Compound  Space group  System  experiment  Functional  Remark  Result
Ta  Im-3m  -  band gap = 0 eV (a metal, no gap)  LDA+SOC  -  calculated bandgap 0.00 eV
ordered In0.75Ga0.25Te0.25Se0.75  P3m1  -1.2% biaxial strain in the (0001) plane  -  PET-OMat-S+D3(BJ) (machine-learned potential)  -  energy relative to the unstrained structure 2.083 meV/atom; average in-plane normal stress (+ tensile, − compressive) -0.966 GPa
In5AlPSb5  Cm  +1% uniaxial strain along [100]  -  LDA  -  d_max from P to its first coordination shell 2.623 Å; mean transverse strain ε_trans -0.340 %
ordered InSb0.25As0.5P0.25  P-42m  -  -  GFN1-xTB (tight binding)  -  volume 29.2 Å3/atom
ordered CuIn0.5Al0.5O2  C2/m  -  -  LDA  doubtful  hole eff. mass (directional harmonic avg.) 2.901 m_e
InSbS3  -  atomically thin sheet  -  HSE06  -  calculated bandgap 1.57 eV
SrHgCl3  R3c  -  -  PET-MAD-S 1.6 (machine-learned potential)  -  lowest optical-branch frequency at the BZ center (negative for an imaginary mode) -115.8 cm^-1
MgZn2O3  Cm  Cm order with 44% unlike pairs  -  MACE-MPA-0+D3(BJ) (machine-learned potential)  -  energy difference ΔE with respect to the Cm arrangement having 50% dissimilar-atom pairs 0.545 meV/atom
VMo3S8  P-6m2  -  -  rev-vdW-DF2  -  net magnetic moment μ 0.06 Bohr magnetons per atom
alpha-Na2MoO4  -  -0.5% uniaxial strain along [001]  unstrained Na2MoO4 (Fd-3m): volume = 13.50 Å³/atom (298 K, diffraction)  LAK  -  volume 13.1 Å3/atom
GeSb2Se2Te2  -  atomically thin sheet, +3.6% biaxial strain in its plane  -  PBEsol  doubtful  E_vac − E_VBM 4.56 eV
LaScO3  P-3m1  -  -  PBE  without LO-TO splitting  highest-frequency Γ mode without LO–TO splitting 607 cm^-1
YScInN3  P3m1  -2.4% biaxial strain in the (11-20) plane  -  MACE-MPA-0 (machine-learned potential)  -  energy relative to the unstrained structure 16.16 meV/atom; average in-plane normal stress (+ tensile, − compressive) -8.427 GPa
Al3P2As  I-4m2  -  -  MACE-MPA-0+D3(BJ) (machine-learned potential)  -  bulk elastic modulus 99 GPa
cubic RuTe2  -  +3% biaxial strain in the (001) plane  -  PBE  -  lowest optical-branch frequency at the BZ center (negative for an imaginary mode) 92.70 cm^-1
KLaSnRuO6  F-43m  -  -  PBEsol  -  enthalpy of formation -1.89 eV/atom
Mg2SiO4  Pbam  -  -  PBEsol  -  energy relative to the Pnma phase 121.1 meV/atom
CdPbH3F3  Pmmm  -  -  PBEsol  -  volume 17.9 Å3/atom
Y2Au2MgSn  P3m1  -  -  PET-OMat-S (machine-learned potential)  -  elastic constant C44 37.35 GPa; polycrystalline Poisson's ratio ν (Hill average) 0.347; polycrystalline longitudinal sound velocity 3.359 km s⁻¹; shear sound speed (polycrystalline) 1.624 km s⁻¹; ΘD (elastic) 188.6 K
Sn5SbAs6  Cm  +1% biaxial strain in the (100) plane  -  PBE  -  volume 26.5 Å3/atom
CaPd2As2  I4/mmm  +3% biaxial strain in the (001) plane, other dimensions held  -  LDA  -  N(E) within ~0.2 eV of EF 0.390 states/eV per atom
Cs3BrI2  C2/m  at 6 GPa  -  PBEsol  -  a 17.35 Å; b lattice parameter 5.785 Å; c-axis lattice parameter 10.03 Å; mass density 5.910 g/cm³; mean NN distance 3.490 Å; shortest Br–neighbor distance in the first coordination shell 3.450 Å
Ni3GeO4  Cm  -2% uniaxial strain along [001]  -  rev-vdW-DF2  -  a 4.273 Å; b lattice parameter 4.167 Å; c-axis lattice parameter 8.979 Å; mass density 6.644 g/cm³; mean NN distance 1.981 Å; shortest O–neighbor distance in the first coordination shell 1.941 Å
NiAl2  P-3m1  -2.4% uniaxial strain along [0001], other dimensions held  -  rev-vdW-DF2  doubtful  Fermi-surface average of vF 5.904 10⁵ m/s